Experiment gives unstrained TiC (Fm-3m) a volume of 10.13 Å³/atom (diffraction). AM05 gives rocksalt TiC (space group Fm-3m, cubic) (ε_[001] = +1.5%, uniaxial) a cell volume per atom of 10.0 Å^3/atom.

vdW-DF-cx+U gives Ba<sub>3</sub>CaRu<sub>2</sub>O<sub>9</sub> (space group P-3m1, trigonal) an electronic DOS in a window of about ±0.4 eV centered on the Fermi energy of 0.623 states/eV per atom.

evGW0@r2SCAN predicts that NaIrSe<sub>2</sub> (space group R3m, rhombohedral) (in the unit cell of NaIrS<sub>2</sub>) has a calculated band gap of 1.42 eV.

DFT (r2SCAN) gives V<sub>3</sub>Al (space group P4/mmm, tetragonal) a cell volume per atom of 13.7 Å^3/atom.

mBJ gives ordered CdS<sub>0.5</sub>Se<sub>0.25</sub>Te<sub>0.25</sub> (space group R3m, rhombohedral) (ε_[1-100] = +1.5%, uniaxial) a calculated band gap of 1.13 eV.

DFT (LDA) predicts that AgGa<sub>2</sub>BiTe<sub>2</sub> (space group I-4m2, tetragonal) (remark: without LO-TO splitting) has a maximum zone-center phonon frequency (no LO-TO splitting) of 215 cm^-1.

DFT (LDA) predicts that VFeSb (space group P63/mmc) (remark: doubtful) has a max. atomic spin moment m<sub>s</sub> of 0.000 μ_B.

Experiment gives TiHg (P4/mmm) a volume of 18.29 Å³/atom (diffraction). AM05 gives TiHg (space group P4/nmm) a cell volume per atom of 18.5 Å^3/atom.

PET-OMat-S (machine-learned potential) gives ReFeCo (space group P3m1, trigonal) a cell volume per atom of 12.7 Å^3/atom.

DFT (PBEsol) gives Sr2ScTaO6 (space group P4/mmm) a heat of formation of -3.27 eV per atom.

HSE12s predicts that Ba<sub>2</sub>Br<sub>5</sub> (space group Ibam, orthorhombic) (-1.5% biaxial strain parallel to (001)) has a calculated band gap of 0.00 eV.

DFT (r2SCAN) predicts that FeRhF<sub>6</sub> (space group R-3, rhombohedral) has an elastic constant C<sub>44</sub> of 62.29 GPa, a max. atomic spin moment m<sub>s</sub> of 4.114 μ_B, a polycrystalline Poisson's ratio ν (Hill average) of 0.153, a polycrystalline longitudinal sound velocity of 4.406 km s⁻¹, a speed of sound (shear waves, polycrystal) of 2.821 km s⁻¹ and a Debye temperature from elastic constants of 401.5 K.

Experimentally, V3B4 (Immm) has a volume of 8.52 Å³/atom (diffraction). hybrid DFT (HSE06) gives V<sub>3</sub>B<sub>4</sub> (space group Immm, orthorhombic) a cell volume per atom of 8.3 Å^3/atom.

hybrid DFT (HSE06) predicts that Al3GaPAs2Sb (space group P1) has a mean interatomic distance between aluminum and its 4 nearest neighbouring atoms of 2.490 Å.

DFT (r2SCAN) predicts that In<sub>4</sub>NP<sub>2</sub>As (space group Pm, monoclinic) has a cell volume per atom of 23.4 Å^3/atom.

MACE-MPA-0 (machine-learned potential) gives Pb<sub>2</sub>Sn<sub>2</sub>HgS<sub>5</sub> (space group Cm, monoclinic) a cell volume per atom of 26.5 Å^3/atom.

DFT (r2SCAN) predicts that Na<sub>2</sub>ZnSnSe<sub>2</sub>S<sub>2</sub> (space group C2, monoclinic) (remark: doubtful) has a harmonic average of the effective mass of holes over crystal directions of 1.556 m_0.

Experiment gives unstrained GeSe (Pnma) a volume of 22.91 Å³/atom (diffraction). DFT (LDA) predicts that α-GeSe (space group Pnma, orthorhombic) (ε_[010] = -1%, uniaxial) has a cell volume per atom of 21.7 Å^3/atom.

DFT (r2SCAN) predicts that MnFe2Pt (space group R-3m) (remark: not the ground state) has a cell volume per atom of 13.7 Å^3/atom.

DFT (PBEsol) gives ordered Ta<sub>0.5</sub>Nb<sub>0.5</sub>As<sub>0.5</sub>P<sub>1.5</sub> (space group Cm, monoclinic) a lowest zone-center optical phonon frequency (negative if imaginary) of 146.0 cm^-1.

hybrid DFT (HSE06) gives ordered Zr<sub>0.5</sub>Ti<sub>0.5</sub>MoSi<sub>2</sub> (space group Pm, monoclinic) (remark: doubtful: it includes the strain energy of another functional's geometry) a heat of formation of -0.56 eV per atom.

DFT (r2SCAN) gives LaPt4Al3 (space group R-3m) (+2.25% biaxial strain in the (11-20) plane, other dimensions held) a lowest zone-center optical phonon frequency (negative if imaginary) of 59.35 cm^-1.

PET-OMat-S (machine-learned potential) predicts that Co<sub>3</sub>IrNi (space group Cm, monoclinic) has a G<sub>VRH</sub> of 99.05 GPa, an aggregate Young's modulus Y (VRH) of 240.3 GPa, a frequency of the highest optical mode at Γ in the computed cell of 235.0 cm^-1, a ΔH<sub>mix</sub> relative to Ir<sub>4</sub>Ni (I4/m) and Co<sub>4</sub>Ni (I4/m) of 19.32 meV atom⁻¹, a polycrystalline Poisson's ratio ν (Hill average) of 0.213 and a polycrystalline longitudinal sound velocity of 4.724 km s⁻¹.

MS1 gives AgSF<sub>6</sub> (space group Fm-3m, cubic) an electronic DOS in a window of about ±0.2 eV centered on the Fermi energy of 0.168 states/eV per atom.

hybrid DFT (HSE06) predicts that CsLiCu2Br4 (space group I222) (-0.5% uniaxial strain along [100]) has a calculated E<sub>g</sub>^dir of 4.294 eV.

DFT (PBEsol) gives Ta2NbC3 (space group P4/nmm) a heat of formation of -0.66 eV per atom.

PET-OMat-S (machine-learned potential) predicts that Mo3W (space group Fm-3m) has a cell volume per atom of 15.9 Å^3/atom.

DFT (PBEsol) predicts that CdCo<sub>3</sub>O<sub>4</sub> (space group P-4m2, tetragonal) (remark: not the ground state) has a calculated band gap of 0.00 eV.

In experiments on unstrained TaB (Cmcm), the band gap is 0 eV (a metal, no gap). DFT (PBEsol) gives CrB-type TaB (+4.5% shear deformation between [100] and [010]) a calculated band gap of 0.00 eV.

DFT (PBEsol) gives TaNb3Au (space group Cmmm) a bulk modulus of 192 GPa.

PET-OMat-S (machine-learned potential) gives HgZn<sub>2</sub>S<sub>2</sub>Te (space group P3m1, trigonal) a G<sub>VRH</sub> of 21.25 GPa, an aggregate Young's modulus Y (VRH) of 55.90 GPa, an elastic constant C<sub>11</sub> of 82.17 GPa, an elastic constant C<sub>12</sub> of 34.42 GPa, an elastic constant C<sub>13</sub> of 31.51 GPa and an elastic constant C<sub>33</sub> of 95.99 GPa.

DFT (r2SCAN) gives Al<sub>6</sub>AsN<sub>5</sub> (space group P31m, trigonal) a m<sub>e</sub>* of 0.29 m_0.